Computed values

Ag<sub>3</sub>InGeO<sub>5</sub> (Pna2<sub>1</sub>) by DFT-r2SCAN → net moment 0.00 μB per atom
Th<sub>5</sub>Ir<sub>2</sub>H<sub>8</sub>O<sub>6</sub> (I4/mmm) by r2SCAN+rVV10 → bulk modulus 167 GPa
CoNiCu<sub>3</sub> (R-3m) by DFT-r2SCAN → density 9.24 g/cm³, energy above competing phases 28 meV/atom, cohesive energy 4.19 eV/atom, states at Fermi level 0.62 per eV per atom
Cu<sub>4</sub>O<sub>3</sub> (I4<sub>1</sub>/amd) by r2SCAN+rVV10 → volume 11.7 Å³ per atom [lab value: volume = 12.09 Å³/atom (diffraction)]
Ni<sub>4</sub>P<sub>3</sub> (P4/mmm), spin polarisation off by r2SCAN+rVV10 → energy of formation -0.45 eV per atom
CoPdSb (P4/nmm) by DFT-r2SCAN → calculated band gap 0.00 eV
K3BaNb2Mo2O12 (Fdd2), double counting: following, bands: pbesol, kelvin: 600 by PBEsol+DMFT at 600 K, paramagnetic → paramagnet's gap by DMFT 0.0 eV, mass enhancement by DMFT 1.40, electronic heat capacity coefficient γ by DMFT, per formula unit 22.7 mJ/(mol K²), paramagnet's largest lasting local moment along one axis by DMFT 0.44 μB, largest instantaneous local moment along one axis by DMFT 1.69 μB
AlSnAsO<sub>4</sub> (P4<sub>2</sub>/m) by r2SCAN+rVV10 → volume 13.3 Å³ per atom
Ni<sub>3</sub>(PO<sub>4</sub>)<sub>2</sub> (trinickel bis(orthophosphate)) (R-3m) by r2SCAN+U → bulk modulus 177 GPa
MnScCrTe<sub>4</sub> (Imma) by r2SCAN+rVV10 → net moment 1.14 μB per atom
Sr2La2O5 (P21/m) by DFT-r2SCAN → calculated band gap 3.60 eV
Cu2NiSiO6 (R3), start: HSE06 by DFT (HSE06) → band gap of the HSE06 run from which G0W0 starts 1.07 eV
Fe<sub>9</sub>Sn (C2/m) by DFT-r2SCAN → largest atomic moment 2.84 μB, magnetisation 2.18 T, size of the spin polarisation at Fermi level 45 %, lead of parallel spins over the best other order 63 meV per magnetic atom
Tc5RuSb (Cmce) by DFT-r2SCAN → density 10.30 g/cm³, energy above competing phases 71 meV/atom, cohesive energy 5.74 eV/atom, states at Fermi level 0.81 per eV per atom
Fe8Ge (I4/mmm) by DFT-r2SCAN → density 7.92 g/cm³, energy above competing phases 87 meV/atom, cohesive energy 4.54 eV/atom, states at Fermi level 0.69 per eV per atom
Ca4NiO5 (Pmn21) by r2SCAN+U → density 3.81 g/cm³, energy above competing phases 48 meV/atom
Ge<sub>3</sub>N<sub>4</sub> (trigermanium tetranitride) (Pnma), (100) surface plane by DFT-r2SCAN → surface energy 1.33 J/m²
Tc<sub>3</sub>Mn<sub>3</sub>Sn<sub>2</sub> (Amm2) by DFT-r2SCAN → volume 16.0 Å³ per atom
InGa<sub>3</sub>Se<sub>6</sub> (P2<sub>1</sub>) by r2SCAN+rVV10 → energy of formation -0.68 eV per atom
In<sub>4</sub>WO<sub>5</sub> (P2<sub>1</sub>/c) by DFT-r2SCAN → energy of formation -1.51 eV per atom
gamma-selenious anhydride by r2SCAN+rVV10 → net moment 0.00 μB per atom
ThAgSbO (P4/nmm) by DFT-r2SCAN → shear modulus 49 GPa, Young's modulus 126 GPa
AlGeSe (R-3m) by r2SCAN+rVV10 → density 4.08 g/cm³, energy above competing phases 12 meV/atom, cohesive energy 4.08 eV/atom
NiPd<sub>8</sub>Be<sub>7</sub> (Pm-3m) by DFT-r2SCAN → net moment 0.00 μB per atom